Simulation summary

Formula & Space group & Case & Theory & Remark & Computed band gap [eV] & experiment \\
\hline
KTaO$_3$ & Pm-3m & structure from r2SCAN relaxation & G0W0@PBE & - & 3.70 & band gap 3.5 eV (perovskite) \\
Cu$_3$PS$_4$ & Pmn2$_1$ & structure from r2SCAN relaxation & HSE06 with spin-orbit coupling & - & 2.24 & - \\
TbInO3 & P63cm & on the r2SCAN structure & LC-ωPBE & 4f levels left out & 8.80 & - \\
beta-LiGaO$_2$ & - & structure from r2SCAN relaxation & PBE0 & - & 5.81 & band gap 5.6 eV (orthorhombic) \\
Ba3Er2P4S16 & Pbcn & - & PBE & 4f levels left out & 2.38 & - \\
rock-salt KF & - & structure from r2SCAN relaxation & mBJ & - & 10.34 & band gap 11.0 eV (rock-salt, approximate) \\
CsBi$_4$Te$_6$ & C2/m & geometry optimized at the r²SCAN+rVV10 level & G0W0@r²SCAN & - & 0.75 & band gap 0.1 eV (powder, 295 K, infrared diffuse reflectance) \\
Ta2NiS5 & Cmcm & on the r2SCAN+rVV10 structure & mTASK & - & 0.14 & band gap 0.3 eV (single crystal, 15 K, electronic Raman scattering) \\
tetragonal BiOI & P4/nmm & - & HSE06 & it relaxed far from the starting structure & 2.31 & band gap 1.89 eV \\
ZrCl$_4$ & P2/c & - & HSEsol & - & 5.04 & - \\
1T-VSe2 & P-3m1 & - & r²SCAN+D4 & - & 0.00 & - \\
Cs2AgBiCl6 double perovskite & Fm-3m & on the r2SCAN+rVV10 structure & TASK & - & 2.82 & band gap 2.77 eV (cubic double perovskite, powder, optical absorption) \\
Ba2ZnWO6 & Fm-3m & on the r2SCAN structure & HISS & - & 5.21 & - \\
β-SeCl$_4$ & - & - & vdW-DF2 & - & 2.55 & - \\
K3Ta2AsSe11 & Cc & on the r2SCAN+rVV10 structure & DD-r²SCANH with spin-orbit coupling & - & 2.19 & - \\
orthorhombic SiSe$_2$ & - & geometry optimized at the r²SCAN+rVV10 level & HSE06 & - & 2.63 & SiSe2 (phase not stated): band gap 2.4 eV \\
C-type La$_2$O$_3$ & - & - & HSE06+D3 & - & 4.96 & La2O3 (C-form, Ia-3): optical gap 5.6 eV (film, onset of strong absorption, UV absorption edge) \\
LuCd$_4$O(BO$_3$)$_3$ & Cm & - & B3LYP & - & 3.91 & - \\
CaNb2O6 & Pbcn & - & HSE06 & - & 5.47 & - \\
rock-salt BaS & Fm-3m & geometry optimized at the r²SCAN+rVV10 level & DD-r²SCANH with spin-orbit coupling & - & 3.83 & band gap 3.81 eV (an indirect gap, at an unstated temperature) \\
double perovskite La$_2$MgTiO$_6$ & - & structure from r2SCAN relaxation & CAM-B3LYP & - & 8.10 & - \\
Tl$_3$AsSe$_3$ & R3m & geometry optimized at the r²SCAN+rVV10 level & G0W0@HSE06 & - & 1.43 & band gap 1.3 eV \\
demicheleite-(I) (BiSI) & - & geometry optimized at the r²SCAN+rVV10 level & HSE06 & - & 2.47 & optical gap 1.58 eV (light polarised E perpendicular to c) \\
scheelite-type BaMoO$_4$ & - & structure from r2SCAN relaxation & HSE06 & - & 5.59 & optical gap 4.47 eV (scheelite, powder, ball-milled 30 min at 850 rpm, crystallite size 27 nm, UV-Vis absorption) \\